Computed values

Task: estimate the DFT-LDA result for orthorhombic MgCuIn in Pnma, orthorhombic.
Answer: density 6.37 g/cm³ and states at Fermi level 0.22 per eV per atom

Task: estimate the vdW-DF-cx result for monoclinic ordered Sn0.5Ge0.5I2 in P2/m, monoclinic.
Answer: density 5.18 g/cm³ and energy above competing phases 5 meV/atom

Task: estimate the r2SCAN+rVV10 result for monoclinic Sc2Sn3S7 in C2/m, monoclinic.
Answer: hole mass in the heaviest direction 2.14 mₑ, holes' distance to the next band at their edge 0.16 eV, electrons' least distance to the next band, among the states near their edge 0.87 eV and holes' least distance to the next band, among the states near their edge 0.06 eV

Task: estimate the r2SCAN+rVV10 result for Mn3SnTe4 in R-3m.
Answer: density-of-states mass of the electrons 3.39 mₑ, electron mass in the lightest direction 0.89 mₑ, electron mass in the heaviest direction 1.44 mₑ, electrons' distance to the next band at their edge 0.11 eV, density-of-states mass of the holes 0.82 mₑ and hole mass in the lightest direction 0.19 mₑ

Task: estimate the r2SCAN meta-GGA result for MgIr2Pt in Imm2.
Answer: formation energy -0.3 eV/atom

Task: estimate the r2SCAN+rVV10 result for monoclinic TaC2O4 in Cm, monoclinic.
Answer: volume 15 Å³/atom

Q: What does r2SCAN meta-GGA give for CuZn3RhO5 in P3m1?
A: The density is 6.23 g/cm³, the energy above competing phases is 19 meV/atom and the cohesive energy is 4.08 eV/atom.

Q: What does r2SCAN meta-GGA give for tetragonal LaGaSi in I41md, tetragonal?
A: The volume is 22 Å³/atom.

Task: estimate the r2SCAN+rVV10 result for orthorhombic metatitanic acid in Imm2, orthorhombic.
Answer: formation energy -2.1 eV/atom

Task: estimate the r2SCAN+D3 result for orthorhombic BeCH4Br2 in Pbcm, orthorhombic.
Answer: magnetic moment 0.0 μB/atom

Task: estimate the HSE06 hybrid DFT result for orthorhombic potassium dihydrogen phosphate in Fdd2, orthorhombic.
Answer: calculated band gap 7.6 eV
Measurements on KH2PO4 (tetragonal paraelectric, I-42d) find a band gap of 7.6 eV.

Task: estimate the r2SCAN+rVV10 result for CsCl-type potassium hydride in Pm-3m, cubic.
Answer: formation energy -0.3 eV/atom
Measurements on KH (Fm-3m) find a formation enthalpy of -58 kJ/mol, or -0.301 eV/atom (298 K, calorimetry).

Task: estimate the r2SCAN meta-GGA result for Pb2(BO3)F in P1.
Answer: volume 16 Å³/atom
In experiments on Pb2(BO3)F (P63/m), the volume is 15.75 Å³/atom (296 K, diffraction).

Task: estimate the r2SCAN+rVV10 result for trigonal PtP2H2 in P-3m1, trigonal.
Answer: magnetic moment 0.0 μB/atom

Task: estimate the r2SCAN meta-GGA result for trigonal SnGe2Te3 in P3m1, trigonal.
Answer: electronic permittivity 39.44

Q: What does r2SCAN+rVV10 give for trigonal BiPdTe in P-3m1, trigonal?
A: The formation energy is -0.3 eV/atom.

Task: estimate the an independent-particle absorption spectrum (r2SCAN, shifted to HSE06's gap) result for orthorhombic RbYCdSe3 in Cmcm, orthorhombic.
Answer: birefringence at 589 nm 0.164, refractive index at 589 nm 2.44 and calculated height of the onset of absorption above the band gap 0.11 eV

Task: estimate the r2SCAN+rVV10 result for TlPt2S3 in P-3m1.
Answer: calculated least direct gap 0.95 eV

Q: What does r2SCAN+rVV10 give for cubic Ag3GaBr4 in Pm-3m, cubic?
A: The volume is 25 Å³/atom.

Q: What does HSE06 hybrid DFT give for monoclinic Cs3TlF6 in P21/c, monoclinic?
A: The calculated band gap is 5.7 eV.

Q: What does HSE06 hybrid DFT give for orthorhombic CsNaAu2Te2 in Ibam, orthorhombic?
A: The calculated least direct gap is 2.47 eV.

Task: estimate the HSE06 hybrid DFT result for tetragonal RbAg5Se3 in P4/nbm, tetragonal.
Answer: calculated band gap 0.0 eV

Task: estimate the HSE06 hybrid DFT result for orthorhombic Pb2GaNbO6 in Cmc21, orthorhombic.
Answer: calculated least direct gap 3.22 eV and calculated band gap with spin-orbit coupling 3.19 eV

Task: estimate the r2SCAN with the coupling to phonons result for hexagonal YbAuBi in P63mc, hexagonal.
Answer: Sommerfeld coefficient γ in r2SCAN 2.45 mJ/(mol K²)